Computed values

TiPd in P4/mmm; DFT-r2SCAN; shear modulus 63.8 GPa; Young's modulus 170 GPa; Poisson ratio 0.33; density 8.30 g/cm³; hydrostatic bulk modulus 165 GPa; universal anisotropy index 1.2
berlinite (AlPO4); DFT-r2SCAN; distance to the next valence band 0.00 eV
CuSO4 in P-1; r2SCAN+U; volume 12.4 Å³ per atom; vs expt.: CuSO4 (Pnma): volume 11.30 Å³/atom (diffraction)
Pt4Ag in Immm; DFT-r2SCAN; formation energy 0.02 eV per atom